We ran DFT-PBEsol on Ge3Si in P21/m (remark: without LO-TO splitting) and found that its ω_max(Γ) is 463 cm^-1.
We ran hybrid DFT (HSE06) on Sc4GeAsTe2 in P2/m (remark: without LO-TO splitting) and found that its ω_max(Γ) is 261 cm^-1.
We ran MEAM (force field) on WNi7 in Fm-3m (remark: without LO-TO splitting) and found that its ω_max(Γ) is 354 cm^-1.
We ran PET-MAD-S 1.6 (machine-learned potential) on Ca2Pd6B in Fm-3m (remark: without LO-TO splitting) and found that its ω_max(Γ) is 507 cm^-1.
We ran MACE-MPA-0 (machine-learned potential) on CuAg2Se in C2/m (remark: without LO-TO splitting) and found that its ω_max(Γ) is 174 cm^-1.
As measured, ZrGeO4 (I41/a) has a highest zone-centre phonon of 802 cm⁻¹ (powder, Raman spectroscopy). When ZrGeO4 in Cmmm is calculated with SevenNet-0+D3(BJ) (machine-learned potential) (remark: without LO-TO splitting), the ω_max(Γ) is 769 cm^-1.
When TaV5 in P-3m1 is calculated with PET-OMat-S (machine-learned potential) (remark: without LO-TO splitting), the ω_max(Γ) is 249 cm^-1.
We ran MACE-MPA-0 (machine-learned potential) on Ca2SO in Pmma (remark: without LO-TO splitting) and found that its ω_max(Γ) is 356 cm^-1.
We ran hybrid DFT (HSE06) on Ti3TaIn2C2 in P3m1 (remark: without LO-TO splitting) and found that its ω_max(Γ) is 666 cm^-1.
We ran PET-OMat-S (machine-learned potential) on LaIrC2 in P41 (remark: without LO-TO splitting) and found that its ω_max(Γ) is 1303 cm^-1.
When Mo2WPd3AlGe2 in Pm is calculated with SevenNet-0 (machine-learned potential) (remark: without LO-TO splitting), the ω_max(Γ) is 358 cm^-1.
When La2AsTe in Cmme is calculated with DFT-PBEsol (remark: without LO-TO splitting), the ω_max(Γ) is 175 cm^-1.
We ran SevenNet-0 (machine-learned potential) on Sr2Au3AlGe4 in P-4m2 (remark: without LO-TO splitting) and found that its ω_max(Γ) is 226 cm^-1.
When Ag8CuSn3 in P3m1 is calculated with DFT-PBEsol (remark: without LO-TO splitting), the ω_max(Γ) is 210 cm^-1.
We ran r²SCAN+D3(BJ)-ATM on Cs2K3AuO2Te in P-4m2 (remark: without LO-TO splitting) and found that its ω_max(Γ) is 581 cm^-1.
When NbMoPtAl5 in Pmm2 is calculated with hybrid DFT (HSE06) (remark: without LO-TO splitting), the ω_max(Γ) is 391 cm^-1.
We ran hybrid DFT (HSE06) on TiWInC in P63mc (remark: without LO-TO splitting) and found that its ω_max(Γ) is 697 cm^-1.
When RuGaO3 in R-3 is calculated with SevenNet-0 (machine-learned potential) (remark: without LO-TO splitting), the ω_max(Γ) is 619 cm^-1.
We ran SevenNet-l3i5 (machine-learned potential) on Mn5Co6In in Cmmm (remark: without LO-TO splitting) and found that its ω_max(Γ) is 262 cm^-1.
When RbTaI6 in R-3m is calculated with DFT-PBEsol (remark: doubtful: it relaxed to a cell whose proportions differ from the given one's by over 8%; without LO-TO splitting), the ω_max(Γ) is 163 cm^-1.
When K2CuCoH6 in P-3m1 is calculated with MACE-MPA-0 (machine-learned potential) (remark: without LO-TO splitting), the ω_max(Γ) is 1652 cm^-1.
When La4Tl2O in I4/mmm is calculated with DFT-PBEsol (remark: without LO-TO splitting), the ω_max(Γ) is 346 cm^-1.
When MnFe3P4 in Pmm2 is calculated with DFT (LDA) (remark: without LO-TO splitting), the ω_max(Γ) is 414 cm^-1.
We ran PET-OMat-S (machine-learned potential) on Zr6PdSe2 in P-62m (remark: without LO-TO splitting) and found that its ω_max(Γ) is 216 cm^-1.
We ran MACE-MPA-0 (machine-learned potential) on Ba5Bi2OTe in P4/mmm (remark: without LO-TO splitting) and found that its ω_max(Γ) is 155 cm^-1.
In experiments on CO2 (alpha-CO2 (cubic), Pa-3), the highest zone-centre phonon is 2344 cm⁻¹ (film, 65 K, infrared transmission spectroscopy). When CO2 in Pbcn (under 8 GPa pressure) is calculated with r²SCAN+D3(BJ) (remark: without LO-TO splitting), the ω_max(Γ) is 2439 cm^-1.
When Pb4Cd2Se5Te in P-3m1 is calculated with hybrid DFT (HSE06) (remark: without LO-TO splitting), the ω_max(Γ) is 156 cm^-1.
When CaBeSbH in P3m1 is calculated with DFT-PBEsol (remark: without LO-TO splitting), the ω_max(Γ) is 1492 cm^-1.
When BaTlO6I in P312 is calculated with MACE-MPA-0 (machine-learned potential) (remark: without LO-TO splitting), the ω_max(Γ) is 629 cm^-1.
We ran rVV10 on C12Cl8AuN5O3 in C2 (remark: without LO-TO splitting) and found that its ω_max(Γ) is 2226 cm^-1.
When AuHg2GaSe3S in Cm is calculated with PET-OMat-S (machine-learned potential) (remark: without LO-TO splitting), the ω_max(Γ) is 286 cm^-1.
When Zr4B2SbS in P-6m2 is calculated with DFT-PBEsol (remark: without LO-TO splitting), the ω_max(Γ) is 550 cm^-1.